Ti3C2Si (P63/mmc), Sb substituting for Si, 1 in 8 / r²SCAN / lattice parameter a: 3.076 Å / unit-cell parameter c: 17.79 Å / ⟨d⟩ from the doped site to its 6 NNs: 2.782 Å / volumetric strain based on volume per atom: 1.219 %
Ag2V3S6Te (P-62m) / r²SCAN / lattice parameter a: 5.531 Å / unit-cell parameter c: 8.044 Å [experiment: a = 5.535, c = 8.025 Å (293 K, X-ray diffraction)]
La4IrSe2S (P2/m), Cl substitutional on Se (site 2 of 2), 1 of 8 replaced / r²SCAN / lattice parameter a: 7.480 Å / cell parameter along the b axis: 4.177 Å / unit-cell parameter c: 7.592 Å / ⟨d⟩ from the doped site to its 6 NNs: 3.254 Å / volumetric strain based on volume per atom: 0.135 %
FrScSe2 (P6_3/mmc), Ra substitutional on Fr, 1 of 8 replaced / r²SCAN / lattice parameter a: 4.073 Å / unit-cell parameter c: 16.53 Å / ⟨d⟩ from the doped site to its 6 NNs: 3.450 Å / volumetric strain based on volume per atom: -1.298 %
WMo3S6Te2 (Pm), Nb substitutional on Mo (site 1 of 3), 1 of 6 replaced / r2SCAN+rVV10 / lattice parameter a: 5.666 Å / cell parameter along the b axis: 3.294 Å / unit-cell parameter c: 12.96 Å / ⟨d⟩ from the doped site to its 6 NNs: 2.539 Å / volumetric strain based on volume per atom: 0.369 %
Ga5Al3N5P3 (P3m1), Ge substituting for Ga (site 4 of 5), 1 in 15 / r²SCAN / lattice parameter a: 3.405 Å / unit-cell parameter c: 22.63 Å / ⟨d⟩ from the doped site to its 4 NNs: 2.154 Å / volumetric strain based on volume per atom: 0.585 %
Sr2Ni2GeSi (P4mm) / r²SCAN / lattice parameter a: 4.054 Å / unit-cell parameter c: 8.769 Å / crystal density: 4.532 g/cm³ / mean nearest-neighbour distance: 2.607 Å / avg. distance from Ni to its 4 NNs: 2.317 Å
Sn5TeSe5 (P-1) / r²SCAN / lattice parameter a: 5.955 Å / cell parameter along the b axis: 7.208 Å / unit-cell parameter c: 8.529 Å
stannite Cu2HgSiTe4 (I-42m), Sn substituting for Cu, 1 in 8 / r²SCAN / lattice parameter a: 6.296 Å / unit-cell parameter c: 11.85 Å / ⟨d⟩ from the doped site to its 4 NNs: 3.027 Å / volumetric strain based on volume per atom: 4.808 %
Ba3Cu2Si4 (C2/m) / r²SCAN / lattice parameter a: 12.48 Å / cell parameter along the b axis: 4.109 Å / unit-cell parameter c: 8.874 Å / crystal density: 4.757 g/cm³ / mean nearest-neighbour distance: 2.741 Å / angle between the a and c axes of the conventional cell: 91.62 deg
In3Ga5Sb8 (P-4m2), Zn substituting for In (site 2 of 2), 1 in 6 / r²SCAN / lattice parameter a: 8.819 Å / unit-cell parameter c: 6.286 Å / ⟨d⟩ from the doped site to its 4 NNs: 2.625 Å / volumetric strain based on volume per atom: -1.729 %
TiCuAl5 (R3m), vanadium substitutional on Ti, 1 of 4 replaced / PBEsol / lattice parameter a: 2.798 Å / unit-cell parameter c: 47.38 Å / ⟨d⟩ from the doped site to its 12 NNs: 2.749 Å / volumetric strain based on volume per atom: -0.991 %
RbK2SbBr6 (R3) / r²SCAN / lattice parameter a: 8.138 Å / unit-cell parameter c: 20.93 Å
MgZnO2 (P3m1), Al substitutional on Zn (site 1 of 3), with 11.1% aluminum / r²SCAN / lattice parameter a: 3.260 Å / unit-cell parameter c: 15.43 Å / ⟨d⟩ from the doped site to its 4 NNs: 1.793 Å / volumetric strain based on volume per atom: 0.041 %
SrCu2B2O6 (I4/mcm) / r²SCAN (remark: not the ground state) / lattice parameter a: 9.016 Å / unit-cell parameter c: 6.645 Å [experiment: a = 9.001, c = 6.655 Å (diffraction)]
IrPd2Zn5 (I4/mmm) / r²SCAN / lattice parameter a: 3.903 Å / unit-cell parameter c: 14.51 Å
Cu2ZnSnS4 (I-42m), Na substituting for Cu, 1 in 8 / r²SCAN / lattice parameter a: 5.432 Å / unit-cell parameter c: 11.03 Å / ⟨d⟩ from the doped site to its 4 NNs: 2.567 Å / volumetric strain based on volume per atom: 2.622 %
Ni3V2O8 (Cmce), N substitutional on O (site 2 of 3), 1 of 16 replaced / r²SCAN / lattice parameter a: 5.858 Å / cell parameter along the b axis: 11.34 Å / unit-cell parameter c: 8.196 Å / ⟨dNN⟩ at the dopant site: 1.766 Å / volumetric strain based on volume per atom: -0.634 %
C11b Ti2Pd, vanadium substitutional on Ti, 1 of 18 replaced / r²SCAN / lattice parameter a: 3.094 Å / unit-cell parameter c: 9.917 Å / ⟨d⟩ from the doped site to its 14 NNs: 2.909 Å / volumetric strain based on volume per atom: -0.675 %
Pt9In2Bi (P4/mmm), As substitutional on Bi, 1 of 4 replaced / r²SCAN / lattice parameter a: 4.023 Å / unit-cell parameter c: 12.24 Å / ⟨d⟩ from the doped site to its 12 NNs: 2.875 Å / volumetric strain based on volume per atom: -0.635 %
Co4ZnGa3 (R-3m) / PBEsol / lattice parameter a: 4.008 Å / unit-cell parameter c: 19.64 Å / crystal density: 9.304 g/cm³ / mean nearest-neighbour distance: 2.437 Å / min. internuclear distance: 2.426 Å
Pb5CdS3Se3 (Pmm2), Cl substitutional on S (site 1 of 3), 1 of 6 replaced / r²SCAN / lattice parameter a: 4.268 Å / cell parameter along the b axis: 6.047 Å / unit-cell parameter c: 12.72 Å / ⟨d⟩ from the doped site to its 6 NNs: 3.146 Å / volumetric strain based on volume per atom: 1.536 %
TiNi3Si4 (Pmc2_1), Sb substitutional on Si (site 3 of 4), with 6.25% antimony / r²SCAN / lattice parameter a: 3.018 Å / cell parameter along the b axis: 12.32 Å / unit-cell parameter c: 5.618 Å / ⟨d⟩ from the doped site to its 10 NNs: 2.678 Å / volumetric strain based on volume per atom: 3.095 %
HgZnSTe (P6_3mc), Se substitutional on Te, 1 of 8 replaced / r²SCAN / lattice parameter a: 4.246 Å / unit-cell parameter c: 13.76 Å / ⟨d⟩ from the doped site to its 4 NNs: 2.549 Å / volumetric strain based on volume per atom: -1.351 %
Pb4SSe3 (Pmm2) / r2SCAN+rVV10 / lattice parameter a: 4.302 Å / cell parameter along the b axis: 8.608 Å / unit-cell parameter c: 6.118 Å
ScAlN2 (P4mm) / r²SCAN / lattice parameter a: 3.067 Å / unit-cell parameter c: 12.73 Å
Au2Cu2SnBi (I4mm), Ni substitutional on Au (next to 1 Au, 4 Bi, 4 Cu and 1 Sn), 1 of 10 replaced / r²SCAN / lattice parameter a: 4.196 Å / unit-cell parameter c: 12.88 Å / ⟨d⟩ from the doped site to its 10 NNs: 2.738 Å / volumetric strain based on volume per atom: -1.394 %
Ruddlesden–Popper Sr3Ti2O7 / r²SCAN / lattice parameter a: 3.908 Å / unit-cell parameter c: 20.38 Å [experiment: a = 3.9 Å (Ruddlesden-Popper n=2)]
CrNi3 (P4/mmm) / PBEsol / lattice parameter a: 2.430 Å / unit-cell parameter c: 7.099 Å
thortveitite-type Y2Si2O7, Bi substitutional on Y, 1 of 6 replaced / HSE06 / lattice parameter a: 6.901 Å / cell parameter along the b axis: 9.043 Å / unit-cell parameter c: 4.731 Å / ⟨d⟩ from the doped site to its 6 NNs: 2.364 Å / volumetric strain based on volume per atom: 1.040 %
Zr3Co2PtAl3 (P-62m) / r²SCAN / lattice parameter a: 6.969 Å / unit-cell parameter c: 3.502 Å
ZrCo6Ge6 (Immm) / r²SCAN / lattice parameter a: 5.035 Å / cell parameter along the b axis: 7.674 Å / unit-cell parameter c: 8.685 Å